DFT results

the study of adsorption in HSE06+D4 (starting from r2SCAN's structures) predicts that the (010) surface of Ga5As3Te3 [Pmm2] has an adsorption energy of CO by HSE06+D4 of -0.50 eV.
r2SCAN gives Tl3Te2 [P-3m1] an energy of formation of -0.28 eV per atom.
r2SCAN gives 6H-perovskite Ir2ZrBa3O9 an energy of formation of -2.45 eV per atom.
r2SCAN predicts that Ag2BaSiS4 [I222] has a bulk modulus of 45 GPa.
the study of a defect (r2SCAN, against HSE06's band edges, with one trapped carrier's self-interaction removed) predicts that interstitial Br in CaSi2O5 [P-1] has a defect's formation energy in mid-gap, under the growth that favours it of 6.42 eV and an interstitial's formation energy in mid-gap, from its element of 5.34 eV.
r2SCAN predicts that DyFe6Ge6 [Cmcm] has an energy of formation of -0.22 eV per atom.
HSE06 gives Zn2MgO3 [Immm] a calculated least direct gap of 4.30 eV. As measured, Zn2MgO3 (alloy, P63mc) has a band gap of 3.99 eV (film, optical transmission).
r2SCAN+rVV10 gives ordered Ag2CdSn0.25Si0.75Te2Se2 [C2] a shear modulus of 13 GPa and a Young's modulus of 36 GPa.
r2SCAN predicts that the (10-11) surface of Fe9Nb2Zr [R-3m] has a surface energy of 2.57 J/m².
r2SCAN gives the (21-32) surface of Zn3Pd2Sr [P6/mmm] a work function of 3.53 eV.
a fit to the RPA's screening (on r2SCAN's bands) predicts that ZnLa2BaS5 [I4/mcm] has an inverse range of the screening of 1.30 Å⁻¹.
r2SCAN predicts that RhPrSi2 [Cmcm] has a shear modulus of 53 GPa and a Young's modulus of 139 GPa.
r2SCAN+U gives Ni3Mo2O11Se [P-1] a calculated least direct gap of 2.79 eV.
r2SCAN+rVV10 predicts that Nd5BiTe4 [Immm] (remark: 4f moments left out) has a net moment of 0.00 μB per atom.
r2SCAN predicts that Pt2CoTi [P4/mmm] has a largest atomic moment of 1.75 μB, a magnetisation of 0.00 T, a size of the spin polarisation at Fermi level of 0.00 % and a lead of parallel spins over the best other order of -66 meV per magnetic atom.
r2SCAN+rVV10 predicts that Sc2SiTe [I41/amd] has a shear modulus of 45 GPa and a Young's modulus of 112 GPa.
r2SCAN gives the (02-27) surface of β-Al3Dy a surface energy of 1.35 J/m².
r2SCAN+rVV10 predicts that the (111) surface of bismuth tetroxide (BiO2) [C2/c] (remark: may be polar) has a surface energy of 1.11 J/m².
r2SCAN predicts that the (-111) surface of WAl7Y24O48 [P1] has a surface energy of 1.09 J/m².
r2SCAN+rVV10 predicts that the (110) surface of Al4Ir5Ta [P4/mmm] has a surface energy of 2.84 J/m².
r2SCAN gives the (130) surface of MgZn2Te3 [Imm2] a surface energy of 0.45 J/m².
r2SCAN+rVV10 predicts that the (110) surface of GaCd2CuTe4 [I-42m] has a surface energy of 0.42 J/m².
derived from a search for surface states (r2SCAN) gives Sr3Ge2B6O16 [P-1] a share of the crystal's semilocal gap that the face keeps of 91 %.
r2SCAN predicts that enargite-type copper(I) tetrathiophosphate has an energy of formation of -0.37 eV per atom.
r2SCAN+U gives Mn3(PO4)2 [P21/c] a shear modulus of 36 GPa and a Young's modulus of 96 GPa.
the study of a defect (r2SCAN, along one configuration coordinate) predicts that a vanadium-on-niobium substitution in fergusonite lutetium orthoniobate has a width of the defect's emission band at half its height, at 300 K of 0.69 eV and a defect's Huang-Rhys factor of 13.6.
r2SCAN predicts that the (010) surface of PbBaGeO4 [P212121] has an ionization potential of 6.07 eV.
r2SCAN+rVV10 gives PbSnTeSe [R3m] an energy of formation of -0.46 eV per atom.
r2SCAN+rVV10 predicts that the (101) surface of CdAg2GeTe2S2 [C2] has a surface energy of 0.44 J/m².
HSE06 predicts that Cu2HgSnTe4 [I-42m] has a calculated least direct gap of 0.36 eV and a calculated band gap with spin-orbit coupling of 0.12 eV.
r2SCAN+rVV10 predicts that ZnCeLiAs2 [P3m1] has a calculated band gap of 0.40 eV.
r2SCAN gives the (21-30) surface of ZrTi2 [P6/mmm] a surface energy of 2.05 J/m².